* LaInTe2 (#160): mBEEF electron effective mass m* 1.32 m_0
* Pd3Al2 (#139): r²SCAN+rVV10 D(E) averaged from about 0.2 eV below to about 0.2 eV above EF 0.305 states/eV per atom
* ScHfN2 (#194): PBEsol transverse acoustic velocity vT in polycrystalline form 4.161 km/s, Debye characteristic temperature from elastic data 610.4 K
* Na2ScO6I (#148): PBEsol atomic volume 11.7 Å^3/atom
* CaNa2SiSTe3 (Cm): PBEsol softest optical mode frequency at q = 0 (negative if unstable) 52.37 1/cm
* Cd5ZnSeS3Te2 (Cm), -1% biaxial strain in the (010) plane: r2SCAN softest optical mode frequency at q = 0 (negative if unstable) 32.38 1/cm
* MgCd5S2Te4 (#156), 6 GPa: r2SCAN (remark: without LO-TO splitting) highest phonon wavenumber at q = 0 (without LO–TO splitting) 411 1/cm
* Sn3GeS2Se6 (P3m1), +2.4% uniaxial strain along [1-100]: rVV10 atomic volume 25.3 Å^3/atom
* KRb3Br4F4 (Amm2): r²SCAN+D3(BJ)-ATM (remark: doubtful: it includes the strain energy of another functional's geometry) formation energy -2.07 eV atom⁻¹
* 2H-molybdenum ditelluride, uniaxial strain ∥ [1-100]: +0.75%: HSE06 calculated direct gap Eg,dir 1.370 eV; vs measured: unstrained MoTe2 (P63/mmc): smallest direct gap = 1.06 eV (spectroscopic ellipsometry)
* Ti2NbMoN2 (#44): HSE06 atomic volume 12.4 Å^3/atom
* Ba2MgTe2I2 (#139): SevenNet-0 (machine-learned potential) formation energy -1.58 eV atom⁻¹
* HfNbO4 (I-4m2): r2SCAN calculated VBM–CBM gap 0.00 eV
* LaB2C2 (#140): rev-vdW-DF2 calculated VBM–CBM gap 0.00 eV
* Sc2SnSe (#166): PET-OMat-S (machine-learned potential) softest optical mode frequency at q = 0 (negative if unstable) 99.82 1/cm
* Hf4GeC2S (#187): PET-OMat-S (machine-learned potential) (remark: without LO-TO splitting) highest phonon wavenumber at q = 0 (without LO–TO splitting) 583 1/cm
* TiNbSi4 (#22): PBEsol K0 170 GPa
* NiAs-type magnesium selenide, (0001) plane strained biaxially by +0.75%: HSE06 calculated VBM–CBM gap 3.37 eV; vs measured: unstrained MgSe (zincblende, F-43m): band gap = 4.0 eV
* NbOFBr2 (#5): HSE06+D3(BJ) (remark: without LO-TO splitting) highest phonon wavenumber at q = 0 (without LO–TO splitting) 710 1/cm
* SrAuBi (#194): mTASK calculated VBM–CBM gap 0.00 eV
* ZnGa2O4 (zinc gallate) (#74): GFN1-xTB (tight binding) atomic volume 11.3 Å^3/atom
* Ca2BiBr (#166), uniaxial strain ∥ [0001]: +1%: r2SCAN calculated VBM–CBM gap 1.02 eV
* Ti2Ru3RhAl2 (#119): r2SCAN 300 K lattice-scattering resistivity in the basal plane 20.29 μΩ·cm, phonon-limited resistivity along the c axis at 300 K 14.09 μΩ·cm, electron-phonon coupling constant λ 0.273, electronic mean free path at T = 300 K 9.130 nm
* Cs2Ag2ThS4 (#12): r²SCAN+D4 mean high-frequency relative permittivity 4.979, directionally averaged long-wavelength refractive index 2.231
* MoPAs (#12): LDA atomic volume 15.1 Å^3/atom
* Sc3O4Br (P4/mmm): r2SCAN (remark: doubtful) mh* (harmonic average over directions) 0.955 m_0
* CdAl2SeTe3 (P1): r2SCAN atomic volume 31.3 Å^3/atom
* Ca2Zn4B4ON (#65), constrained to the Ca2Co4B4ON lattice: r2SCAN D(E) averaged from about 0.4 eV below to about 0.4 eV above EF 0.198 states/eV per atom
* Pd9Al2Sn (#164): PET-OMAD-S (machine-learned potential) formation energy -0.61 eV atom⁻¹
* Ni3In (#221), uniaxial strain ∥ [001]: -2.4%: MACE-MPA-0 (machine-learned potential) softest optical mode frequency at q = 0 (negative if unstable) 115.8 1/cm
* α-lithium iodate: r2SCAN length of lattice vector a 5.461 Å, unit-cell edge length c 5.104 Å, theoretical density 4.582 g cm⁻³, mean NN distance 1.862 Å, minimum first-shell coordination distance d_min of O 1.812 Å, largest O–ligand distance in the first coordination shell 2.132 Å; vs measured: a = 5.482, c = 5.171 Å (α, 298 K), density = 4.5 g/cm³ (point group 6)
* TiSnPtSe6 (P3m1), +1.2% biaxial strain in the (0001) plane: SCAN+rVV10 D(E) averaged from about 0.2 eV below to about 0.2 eV above EF 0.153 states/eV per atom, E_strain 3.143 meV per atom, avg. in-plane stress (+ = tension) 1.735 GPa